DFT results

crystal  space group  case  method  remark  result  measured
Pt$_2$Si  P31m  Ag incorporated on the Pt sublattice (11-fold site), 1 of 18 replaced  MACE-MPA-0 (machine-learned potential)  -  ΔE$_{sub}$ 0.57 eV  -
(001) ordered Si$_{0.5}$Ge$_{0.5}$ surface  C2/m  20.1 Å slab, dangling bonds saturated with H  HSE06@PBE  -  calculated minimum direct band gap 1.653 eV  -
In6Al4As8SbP  P1  -  PBEsol  -  electron effective mass 0.04 m_e  -
(001) YInN$_2$ surface  I4$_1$/amd  film 11.6 angstroms in thickness  WC  doubtful: it includes the strain energy of another functional's geometry  surface energy γ 1.14 J m-2  -
ordered W$_{0.5}$Mo$_{0.5}$STe  Cm  -  r²SCAN+rVV10  -  calculated band gap 0.82 eV  -
HfZrSi2O8  I-4m2  B substituting for Si (site 2 of 2), 1 in 8  PBE  doubtful: it includes the strain energy of another functional's geometry  ΔE$_{sub}$ 3.72 eV  -
(001) rutile MoO$_2$ surface  P4$_2$/mnm  film 5.4 angstroms in thickness  WC  -  surface energy γ 1.47 J m-2  -
(111) W surface  Im-3m  film 5.5 angstroms in thickness  PBEsol  -  surface energy γ 3.91 J m-2  W (Im-3m): mean surface energy = 2.9 J/m²
Co  Fm-3m  (001) surface, 5.2 Å film  EAM (force field)  -  surface energy γ 2.75 J m-2  Co (Fm-3m): mean surface energy = 2.282 J/m² (high temperature, near melting point)
ordered Al$_{0.75}$Ga$_{0.25}$N  P-43m  -  PBEsol+D3(BJ)-ATM  -  calculated band gap 3.33 eV  Al0.75Ga0.25N (alloy, wurtzite, P63mc): band gap = 5.25 eV (film, 300 K, deep-UV photoluminescence)
K$_2$Na$_4$MnCl$_8$  I4/mmm  -  PBEsol  -  magnetic moment per atom 0.33 Bohr magnetons per atom  -
SnSi$_5$C$_6$  P3m1  neutral vacancy on the C sublattice (site 3 of 6), 48-atom simulation cell  HSE06  -  calculated energy gap between occupied and unoccupied states 0.000 eV  -